Calculated properties

La2PbSnS6 (P21/c), -2.4% uniaxial strain along [100]
functional: RPBE
calculated band gap Eg: 0.0 eV

SnSi3Ge4 (P-4m2)
functional: HSE06@PBE
calculated band gap Eg: 0.8 eV

In3GaPAs3 (Pmm2)
functional: PBE0
remark: doubtful: the run may have ended in a false, metastable or unconverged electronic or spin state
calculated band gap Eg: 0.3 eV

Au2AgSn (Amm2)
functional: PBEsol
calculated band gap Eg: 0.0 eV

SnGe2O6 (C2), on the lattice of SnSi2O6
functional: PBEsol
calculated band gap Eg: 2.5 eV

ScZnInO4 (R3m), +3% biaxial strain in the (0001) plane
functional: r2SCAN+rVV10
calculated band gap Eg: 2.2 eV

Ba4Ta2O9 (P63/m), -2.4% biaxial strain in the (0001) plane
functional: PBEsol
calculated band gap Eg: 4.1 eV

CdHg4Te5 (I-4m2)
functional: SCAN
calculated band gap Eg: 0.0 eV
measured: CdHg4Te5 (alloy, F-43m): band gap 0.15 eV (295 K, standard empirical value)